Computed values

Crystal & Space group & Functional & Remark & Bulk modulus [GPa] & experimental value \\
\hline
bcc Mo & - & LDA & - & 291 & bulk modulus 272.5 GPa (298 K, isothermal) \\
Al$_2$Se$_2$ClBr & #25 & PET-MAD-S 1.6+D3(BJ) (machine-learned potential) & - & 32 & - \\
face-centered cubic Pt & - & RPBE & - & 228 & bulk modulus 280.1 GPa (single crystal, adiabatic) \\
fluorite-type CuAl$_2$ & #225 & r2SCAN & - & 107 & CuAl2 (I4/mcm): bulk modulus 113.4 GPa (4.2 K, ultrasonic pulse-echo) \\
CdBe$_3$S$_2$Te$_2$ & #160 & MACE-MPA-0 (machine-learned potential) & - & 55 & - \\
intermetallic Li$_3$Cd & #225 & PBEsol & - & 25 & - \\
zinc iodide (ZnI$_2$) & #137 & rVV10 & - & 19 & - \\
pyrite-type SiAs2 & Pa-3 & PBE+D3 & - & 82 & - \\
BaSrZr2O6 & Amm2 & rigid-ion Morse (force field) & doubtful & 181 & - \\
wurtzite MnSe & - & PBE & not the ground state & 51 & - \\
indium gallium aluminum phosphide (In$_3$GaAl$_2$P$_6$) & #156 & PET-OMat-S+D3(BJ) (machine-learned potential) & - & 74 & - \\
strontium lead titanium oxide (Sr$_2$PbTiO$_6$) & #123 & PBEsol & - & 152 & - \\
PbSi$_5$N$_8$ & #166 & SevenNet-l3i5+D3(BJ) (machine-learned potential) & - & 233 & - \\
zinc-blende Si$_{0.5}$Sn$_{0.5}$ & - & WC & - & 62 & - \\
ordered CdTe$_{0.75}$Se$_{0.25}$ & #215 & PET-OMat-S+D3(BJ) (machine-learned potential) & - & 43 & - \\
intermetallic W$_3$Nb$_2$ & #12 & PET-MAD-S 1.6 (machine-learned potential) & - & 183 & - \\
intermetallic Fe$_2$CoNi & #160 & EAM (force field) & - & 139 & - \\
wurtzite MgTe & - & PBEsol & - & 36 & - \\
tantalum vanadium nitride (Ta$_2$VN$_3$) & #31 & PET-OMat-S (machine-learned potential) & - & 336 & - \\
zirconium molybdenum selenide (ZrMoSe$_8$) & #89 & SevenNet-l3i5 (machine-learned potential) & - & 32 & - \\
diamond-cubic Ge & Fd-3m & r2SCAN & - & 74 & bulk modulus 75 GPa (diamond, single crystal, adiabatic) \\
fluorite-type NiSi$_2$ & - & r2SCAN & - & 162 & - \\
ordered AlP$_{0.5}$As$_{0.5}$ & #160 & PBEsol & - & 76 & - \\
Fe2PdNi & P4/mmm & MACE-MPA-0 (machine-learned potential) & - & 160 & - \\
La2RuTiO6 & Fm-3m & SevenNet-l3i5 (machine-learned potential) & - & 191 & - \\
ordered Sn$_{0.25}$Ge$_{0.375}$Si$_{0.375}$ & #156 & GFN1-xTB (tight binding) & - & 66 & - \\
CsCl-type AgLi & #221 & RPBE & - & 35 & - \\
NbHf2C2N & P3m1 & MACE-MPA-0 (machine-learned potential) & - & 279 & - \\
AlGaNSb & #160 & MACE-MPA-0 (machine-learned potential) & doubtful: it relaxed to a cell whose proportions differ from the given one's by over 8% & 63 & - \\
MgGeN$_2$ & #156 & PBE & - & 128 & - \\
ZrSiS & #129 & PBEsol & - & 141 & bulk modulus 141 GPa (tetragonal PbFCl-type, high-pressure synchrotron XRD) \\
tungsten molybdenum silicide (W$_2$MoSi$_6$) & #12 & PBEsol & - & 228 & - \\